Calculated properties

Formula	Symmetry	Case	Theory	Remark	E_form [eV atom⁻¹]	lab value
TlTaS3	Pnma	-	r²SCAN	-	-0.97	-
H₂O₂Sr	Pnma	-	vdW-DF-cx	-	-1.90	formation enthalpy -959 kJ/mol (298 K)
Cl₃V	R3̄	-	BLYP	it relaxed far from the starting structure	-1.35	formation enthalpy -143 kcal/mol (298 K)
A15 Nb₃Sn	-	-	HSE06, corrected for spin-orbit coupling	-	-0.27	NbSn0.3333 (alloy, Pm-3n): formation enthalpy -21.59 kJ/mol (298 K, Knudsen effusion mass spectrometry at high temperature)
rock-salt LaTe	Fm-3m	-	B3LYP	-	-1.76	formation enthalpy -279.2 kJ/mol (298 K, Knudsen effusion mass spectrometry)
LuPd3	Pm-3m	-	PET-MAD (a learned potential that was trained on r2SCAN), at its own relaxed structure and not DFT's	-	-0.95	-
SeCl4	C2/c	-	HSEsol	-	-0.38	formation enthalpy -0.3905 eV/atom (298 K)
baryte (BaO₄S)	-	-	BLYP	-	-2.19	formation enthalpy -1473.2 kJ/mol (298 K)
K2CrO4	Pnma	on the r2SCAN structure	RPA	-	-2.07	formation enthalpy -1382.8 kJ/mol (298 K)
Ca2Ge	Pnma	-	r²SCAN	-	-0.73	-
TbVO4	I41/amd	-	PBE+U	-	-3.19	-
BaZnF4	Cmc21	-	r2SCAN0	-	-3.52	-